Computed values

We ran PET-OMat-S (machine-learned potential) on C14 ScFe2 (P63/mmc) (-1% biaxial strain in the (10-10) plane) and found that its volume is 13.8 Å³/atom. As measured, unstrained ScFe2 (Fd-3m) has a volume of 14.53 Å³/atom (diffraction). We ran SevenNet-l3i5 (machine-learned potential) on AuFeMn2O6 (R3) and found that its lowest optical phonon at the zone centre (negative if imaginary) is 76.91 cm⁻¹. When Al2CuPbS5 (P3m1) is calculated with LAK (remark: doubtful: it includes the strain energy of another functional's geometry), the formation energy is -0.71 eV/atom. We ran PBEsol on CuF6Pb (P-1) (shear strain of +1.5% between the [001] and [100] directions) and found that its largest spin moment on one atom is 0.764 μB, its energy relative to the unstrained cell is 0.360 meV/atom and its shear stress is 0.502 GPa. When W4MoN5 (Cm) (at 4 GPa) is calculated with r2SCAN, the longest distance from W to its first shell of neighbours is 2.205 Å and the change in volume is -1.016 %. When barium bismuthate (BaBiO3) (Pm-3m) (input symmetry: R32, No. 155) is calculated with MACE-MPA-0 (machine-learned potential), the formation energy is -1.96 eV/atom. When C2PdRb2 (P-3m1) is calculated with revPBE, the calculated band gap is 1.60 eV. In experiments on it, the optical gap is 2.77 eV (at the absorption edge's inflection point, at an unstated temperature, by diffuse reflectance, on a powder). When Fe2Ni3Pt3 (Cmmm) is calculated with EAM (force field), the volume is 12.1 Å³/atom. We ran PET-MAD-S 1.6 (machine-learned potential) on AgLi3 (Fm-3m) and found that its volume is 16.5 Å³/atom. When CoCs2F6Li (R-3m) is calculated with PBEsol, the magnetic moment is 0.40 μB/atom. We ran PBE+D3(BJ) on CdCuO2 (P4/mmm) and found that its density of states within about 0.2 eV of the Fermi level is 0.194 states/eV per atom and its mean Fermi velocity is 6.108 10⁵ m/s. When O3SnZr (Pm-3m) (at 5 GPa) is calculated with PBE, the volume is 14.2 Å³/atom.